{"compound": "AlCuNiSr", "space_group": "R3m", "method": "PBEsol", "volume per atom [Å3/atom]": 19.9}
{"compound": "ordered Sc0.25Ga0.5Al0.25N", "space_group": "I-4", "method": "TASK", "direction-averaged hole mass m_h (harmonic mean) [m0]": 2.611}
{"compound": "TlCs3F4", "space_group": "R3m", "method": "optB88-vdW", "lowest zone-center optical phonon frequency (negative if imaginary) [cm-1]": 33.28}
{"compound": "Ru2ZrSi", "space_group": "Fm-3m", "system": "-1% [001] uniaxial strain", "method": "PET-MAD-S 1.6 (machine-learned potential)", "volume per atom [Å3/atom]": 14.5}
{"compound": "Sc3Ni2Ga", "space_group": "P4/mmm", "method": "PET-OMat-S (machine-learned potential)", "Voigt–Reuss–Hill shear modulus [GPa]": 45.02, "isotropic Young's modulus in the Voigt–Reuss–Hill (VRH) scheme [GPa]": 116.7, "C11 [GPa]": 150.0, "C12 [GPa]": 64.29, "C13 [GPa]": 75.08, "C33 [GPa]": 130.1}
{"compound": "ordered SnS0.5Te1.5", "space_group": "P-3m1", "method": "r²SCAN", "remark": "doubtful: it includes the strain energy of another functional's geometry", "ΔH_f [eV per atom]": -0.04}
{"compound": "HgNaI3", "space_group": "C2/m", "method": "PBEsol", "bulk modulus B_0 [GPa]": 12}
{"compound": "Pt2Nb", "space_group": "Immm", "system": "+3% [010] uniaxial strain", "method": "r²SCAN", "lattice parameter along the a axis [angstrom]": 2.779, "unit-cell parameter b [angstrom]": 4.090, "length of lattice vector c [angstrom]": 8.416, "crystal density [g/cm^3]": 16.77, "average distance from each atom to its closest neighbor [angstrom]": 2.779, "shortest bond length from Nb to its first coordination sphere [angstrom]": 2.779, "measured": "Pt2Nb (Immm): a = 2.801, b = 3.951, c = 8.459 Å (diffraction, on the paper's own axes)"}
{"compound": "CsCl-type LaIn", "space_group": "Pm-3m", "method": "LDA", "DOS within ~0.2 eV of E_F [states/eV per atom]": 0.635, "average Fermi velocity [10⁵ m/s]": 3.153}
{"compound": "NbWB", "space_group": "Cmcm", "method": "HSE06", "remark": "without LO-TO splitting", "highest phonon wavenumber at q = 0 (without LO–TO splitting) [cm-1]": 622}
{"compound": "MgCaPt2Al2", "space_group": "P-3m1", "method": "mBEEF", "volume per atom [Å3/atom]": 19.0}
{"compound": "Pt2CaB2C", "space_group": "I4/mmm", "system": "with the lattice vectors of SrPt2B2C", "method": "PBEsol", "phonon-limited basal-plane resistivity at 300 K [μΩ cm]": 20.54, "phonon-limited resistivity along the c axis at 300 K [μΩ cm]": 19.33, "λ_e-ph": 0.253, "electron mean free path at 300 K [nm]": 16.43}
{"compound": "AlGaInSb3", "space_group": "Cc", "method": "HSE06", "calculated lowest direct bandgap [eV]": 1.000}
{"compound": "ordered TiPtNiIn0.5Al0.5", "space_group": "P-4m2", "system": "under an applied pressure of 3 GPa", "method": "r²SCAN", "DOS within ~0.2 eV of E_F [states/eV per atom]": 0.749}
{"compound": "AlNb2Sc", "space_group": "P4/mmm", "method": "PBEsol", "C11 [GPa]": 146.7, "C12 [GPa]": 160.9, "C13 [GPa]": 86.02, "C33 [GPa]": 197.2, "C44 [GPa]": 77.75, "ħω_p (directional average) [eV]": 3.557}
{"compound": "Ga5P4Sb", "space_group": "I-4m2", "system": "on the lattice of Ga5As4Sb", "method": "r²SCAN", "average distance from each atom to its closest neighbor [angstrom]": 2.478, "⟨d_NN⟩ (P site, 4-fold coordination) [angstrom]": 2.460}
{"compound": "ordered Sn0.25Ge0.75S2", "space_group": "C2/m", "method": "r2SCAN+D3(BJ)", "lowest zone-center optical phonon frequency (negative if imaginary) [cm-1]": 28.94}
{"compound": "ZnPtVLi", "space_group": "F-43m", "method": "r²SCAN", "ΔH_f [eV per atom]": -0.44}
{"compound": "PtZrVS6", "space_group": "P3m1", "system": "with the lattice vectors of HfZrPtS6", "method": "HSE06+D3(BJ)", "DOS within ~0.2 eV of E_F [states/eV per atom]": 0.043, "spin polarization around the Fermi energy [%]": 62.76, "maximum site-projected spin moment [Bohr magnetons]": 1.197}
{"compound": "HfRb2FBr5", "space_group": "I4mm", "method": "PBEsol", "ΔH_f [eV per atom]": -2.04}
{"compound": "ordered K1.5Na0.5S2O5", "space_group": "Pm", "method": "PBEsol", "volume per atom [Å3/atom]": 16.6}
{"compound": "YZnGa", "space_group": "P63mc", "system": "at 12 GPa", "method": "HSE06", "calculated energy band gap [eV]": 0.00}
{"compound": "ordered Mg0.5Zn0.5O", "space_group": "R-3m", "system": "+1.6% [0001] uniaxial strain", "method": "LDA", "strain energy E_s [meV atom⁻¹]": 2.214, "applied uniaxial stress (σ > 0 for tension) [GPa]": 4.840}
{"compound": "BeNaSb", "space_group": "P-6m2", "method": "LDA", "bulk modulus B_0 [GPa]": 38}